Formula & Space group & Case & Method & Result & measured \\
\hline
stannite copper zinc germanium sulfide & - & - & DFT (r2SCAN) & lattice parameter a 5.283 Å; c lattice constant 10.62 Å & a = 5.34 Å \\
Cl$_{6}$HgK$_{2}$Pb & R3, no. 146 & - & DFT (r2SCAN) & lattice parameter a 7.533 Å; c lattice constant 18.78 Å & - \\
Ruddlesden–Popper O$_{7}$Sr$_{3}$Ti$_{2}$ & - & Re on the Sr site (Re$_\text{Sr}$) (9-fold site), 1 of 12 replaced & hybrid DFT (HSE06) & lattice parameter a 3.903 Å; c lattice constant 20.24 Å; relative variation of the volume per atom 0.280 % & - \\
Sr2Pd4CuSi3 & P-4m2 & Ga substituting for Si (4-fold site), 1 in 12 & DFT (r2SCAN) & lattice parameter a 4.302 Å; c lattice constant 10.02 Å; avg. dopant–NN distance (4 neighbors) 2.626 Å; relative variation of the volume per atom 0.408 % & - \\
1T-silicon ditelluride & - & Cd on the Si site (Cd$_\text{Si}$), 1 of 9 replaced & r²SCAN+rVV10 & lattice parameter a 3.795 Å; avg. dopant–NN distance (6 neighbors) 2.892 Å; relative variation of the volume per atom 1.501 % & - \\
ordered Hf$_{0.5}$Zr$_{0.5}$V$_{2}$ & F$\bar{4}$3m, no. 216 & - & DFT (r2SCAN) & lattice parameter a 7.309 Å & - \\
LaTaO4 & Cmc21 & Te substituting for Ta, 1 in 4 & hybrid DFT (HSE06) & lattice parameter a 3.926 Å; b-axis length 14.63 Å; c lattice constant 5.685 Å; avg. dopant–NN distance (6 neighbors) 2.042 Å; relative variation of the volume per atom -0.621 % & - \\
Cu$_{2}$S$_{3}$Si & Cm, no. 8 & Se on the S site (Se$_\text{S}$) (next to 3 Cu and 1 Si), 1 of 18 replaced & DFT (r2SCAN) & lattice parameter a 6.372 Å; b-axis length 10.95 Å; c lattice constant 6.057 Å; avg. dopant–NN distance (4 neighbors) 2.361 Å; relative variation of the volume per atom 0.952 % & - \\
C15 TiCo2 & Fd-3m & Al substituting for Ti, 1 in 8 & DFT (r2SCAN) & lattice parameter a 6.568 Å; avg. dopant–NN distance (16 neighbors) 2.743 Å; relative variation of the volume per atom -0.468 % & - \\
Ag3AuSe2 & I4132 & Mg substituting for Au, 1 in 4 & DFT (r2SCAN) & lattice parameter a 10.07 Å; avg. dopant–NN distance (2 neighbors) 2.502 Å; relative variation of the volume per atom 1.022 % & - \\
ordered Bi$_{2}$Se$_{1.5}$Te$_{1.5}$ & Cm, no. 8 & - & rev-vdW-DF2 & lattice parameter a 7.434 Å; b-axis length 4.291 Å; c lattice constant 20.08 Å; density 7.606 g/cm³; average nearest-neighbor distance ⟨d$_{NN}$⟩ 3.033 Å; average nearest-neighbor distance around Se (CN = 3) 3.033 Å & - \\
Hf$_{2}$S$_{2}$Se$_{4}$V & Cm, no. 8 & - & r²SCAN+D3(BJ) & lattice parameter a 18.64 Å; b-axis length 3.607 Å; c lattice constant 6.062 Å; density 6.422 g/cm³; average nearest-neighbor distance ⟨d$_{NN}$⟩ 2.518 Å; lattice parameter β (conventional cell) 90.15 degrees & - \\